Simulation summary

When cesium carbonate [P2<sub>1</sub>/c, monoclinic] is calculated with DFT-LDA, the lattice constant a is 6.002 Å, the lattice constant b is 10.159 Å, the lattice constant c is 7.615 Å and the cell angle β is 98.12 degrees. We ran DFT-LDA on half-Heusler titanium nickel tin and found that its longitudinal speed of sound is 5.77 km/s, its transverse speed of sound is 3.20 km/s and its Debye temperature is 418 K. Experimentally, it has a Debye temperature of 417 K (calorimetric, low-temperature specific heat). We ran HSE06+D3 on tetragonal spinel lithium zinc niobate and found that its formation energy is -2.35 eV per atom. When Ag4V2O7 [Pbca] is calculated with B3LYP (remark: it relaxed far from the starting structure), the lattice constant a is 10.981 Å, the lattice constant b is 16.038 Å and the lattice constant c is 20.180 Å.